Simulation summary

β-quartz germania by B3LYP => theoretical E_gap 5.47 eV [measured: GeO2 (rutile, P42/mnm): band gap 4.68 eV]
CdCl2, sheet by r²SCAN => electron affinity (EA) 3.70 eV
wurtzite MgTe in P63mc, +0.75% biaxial strain in the (0001) plane by GGA-PBE => lattice parameter a 4.641 angstrom, c lattice constant 7.453 angstrom, density 3.629 g/cm³, ⟨dNN⟩ 2.825 angstrom, minimum distance from Te to its nearest neighbors 2.825 angstrom, d_max from Te to its first coordination shell 2.827 angstrom [measured: unstrained MgTe (wurtzite, P63mc): a = 4.529 Å, density 3.85 g/cm³]
NaLaZr2O6 in P4/mmm, on the lattice of NaLaTi2O6 by r²SCAN (remark: doubtful) => orientationally averaged effective hole mass (harmonic average) 0.752 m0
AuGa2 in I4/mcm by GGA-PBE => formation enthalpy -0.15 eV atom⁻¹
InAlAsSb in R3m by PET-MAD-S 1.6 (machine-learned potential) => average volume per atom 28.6 Å^3/atom
Mg₃PbS₄ in R3m, no. 160 by GGA-PBEsol => formation enthalpy -1.11 eV atom⁻¹
Al2BN3 in P63mc by r²SCAN => conduction-band effective mass 0.49 m0
AlNbTe₄ in I222, no. 23, +2.25% shear strain between [010] and [001] by optB88-vdW => strain-induced change in total energy 0.430 meV atom⁻¹, shear component of the stress tensor 0.169 GPa
zincblende Sn₀.₅Ge₀.₅ by PET-OMat-S (machine-learned potential) => G_VRH 27.00 GPa, Hill-averaged Young's modulus 67.06 GPa, c11 67.46 GPa, c12 31.23 GPa, c44 35.28 GPa
Ga6Al2TeSe7 in P3m1, +1% biaxial strain in the (10-10) plane, other dimensions held by DFT-LDA => theoretical E_gap 0.41 eV
N₁₁Na₃V₆ in P4bm, no. 100, at 2.5 GPa by r2SCAN+rVV10 => average volume per atom 13.1 Å^3/atom
AlAsErMn₂ in I4mm, no. 107 by SevenNet-0 (machine-learned potential) => frequency of the lowest Γ-point optical mode (negative values denote imaginary frequencies) 91.07 cm^-1
Ca₂O₆SnZr in Fm3̄m, no. 225, at 10 GPa by GGA-PBEsol (remark: without LO-TO splitting) => highest Γ-point phonon frequency 942 cm^-1
FeNi₂Sn₃ in Cmmm, no. 65 by GGA-PBEsol => electronic density of states near the Fermi level (within about 0.2 eV) 0.614 states/eV per atom
PbFCl-type FIPb by HSE06@PBE => theoretical E_gap 2.66 eV
Al₂LaO₆Sc in I4̄2m, no. 121 by GGA-PBEsol => density 5.485 g/cm³, ⟨dNN⟩ 1.971 angstrom, lattice parameter a 5.211 angstrom, c lattice constant 7.444 angstrom, mean distance between the scandium site and the 12 closest atoms 2.620 angstrom
ordered Mg₀.₅Zn₀.₅Br₂ in Cmmm, no. 65 by GGA-PBE (remark: without LO-TO splitting) => highest Γ-point phonon frequency 287 cm^-1
Sn2NF4I in Pmmm by PET-MAD-S 1.6 (machine-learned potential) => K0 63 GPa
Mo2S3Se in Pmn21, +3% biaxial strain in the (010) plane by GFN1-xTB (tight binding) (remark: doubtful: it relaxed to a cell whose proportions differ from the given one's by over 8%) => strain-induced change in total energy 17.52 meV atom⁻¹, mean in-plane normal stress in the tension-positive convention 4.845 GPa
NbW₇ in P4̄m2, no. 115 by GGA-PBE => average volume per atom 16.5 Å^3/atom
InBNP in P3m1 by GGA-PBEsol => c44 48.91 GPa, isotropic Poisson ratio (VRH) 0.263, speed of sound (longitudinal, polycrystalline) 6.787 km s⁻¹, isotropic aggregate VS 3.848 km s⁻¹, Debye temperature (elastic) 532.2 K
AlAsO₄ (aluminium arsenate) in P3₁21, no. 152, +2% biaxial strain in the (0001) plane by PET-OMat-S (machine-learned potential) => average volume per atom 15.0 Å^3/atom [measured: unstrained AlAsO4 (P3121): volume 13.66 Å³/atom (diffraction)]
ZrN (zirconium mononitride) in Fm3̄m, no. 225, on the lattice of NbN by DFT-LDA (remark: doubtful) => avg. Fermi velocity vF 11.62 10⁵ m/s
Al (aluminum) by rSCAN => electronic density of states near the Fermi level (within about 0.2 eV) 0.357 states/eV per atom, avg. Fermi velocity vF 15.41 10⁵ m/s
Si (silicon) by HSE => theoretical min. direct gap 3.344 eV [measured: smallest direct gap 3.3 eV (diamond, 300 K)]
Ba₂Cu₃O₇Sc in Pmmm, no. 47, at 2 GPa by GGA-PBEsol => average volume per atom 12.3 Å^3/atom
CuLa₂S₄ in I4/mmm, no. 139 by PBE+D3(BJ) => theoretical E_gap 0.00 eV
Mo₃Nb₃W in R3m, no. 160, +1% biaxial strain in the (0001) plane by r²SCAN => electronic density of states near the Fermi level (within about 0.2 eV) 0.755 states/eV per atom, strain-induced change in total energy 3.319 meV atom⁻¹, mean in-plane normal stress in the tension-positive convention 3.474 GPa
Ba₂O₆TiZr in Fm3̄m, no. 225, +0.5% biaxial strain in the (001) plane by SCAN => strain-induced change in total energy 0.615 meV atom⁻¹, mean in-plane normal stress in the tension-positive convention 1.733 GPa
TeI (tellurium monoiodide), 2D form, +0.75% biaxial strain in its plane by HSE06@PBE => ionization potential (IP) 5.86 eV
PTeAsSe2, sheet by rev-vdW-DF2 (remark: doubtful) => electron affinity (EA) 4.78 eV